Simulation summary

formula & symmetry & case & functional & result & experiment \\
\hline
Sr2Rh2GeSi & P4mm & - & hybrid DFT (HSE06) & density of states within about 0.2 eV of the Fermi energy 0.384 states/eV per atom & - \\
Ni3AuSn2 & P3m1 & - & rSCAN & density of states within about 0.4 eV of the Fermi energy 0.629 states/eV per atom & - \\
B6P3AsSb2 & P3m1 & - & DFT (r2SCAN) & density 4.668 g cm⁻³; mean distance to the closest neighbouring atom 2.021 Å; cell parameter a 3.415 Å; unit-cell parameter c 16.77 Å; average B-site bond length (4 nearest neighbors) 2.095 Å & - \\
N & C2221 & under 2 GPa & M06-SX & calculated bandgap 9.79 eV & N2 (Pa-3): optical gap 8.5 eV (film, 6 K, VUV absorption) \\
Pb2GeTe3 & Immm & - & SOGGA & calculated bandgap 0.25 eV & - \\
URuGa & P-62m & +1.5% uniaxial strain along [0001] & DFT (r2SCAN) & magnetic moment per atom 0.66 μB per atom & - \\
RbCsAg2Te2 & P-3m1 & - & PET-MAD-S 1.6 (machine-learned potential) & VRH shear modulus G 14.29 GPa; isotropic Young's modulus in the Voigt–Reuss–Hill (VRH) scheme 36.33 GPa; elastic constant C11 62.69 GPa; elastic constant C12 27.71 GPa; elastic constant C13 13.18 GPa; elastic constant C33 28.74 GPa & - \\
Hf2Ni2GaBi & P-4m2 & - & hybrid DFT (HSE06) & calculated bandgap 0.38 eV & - \\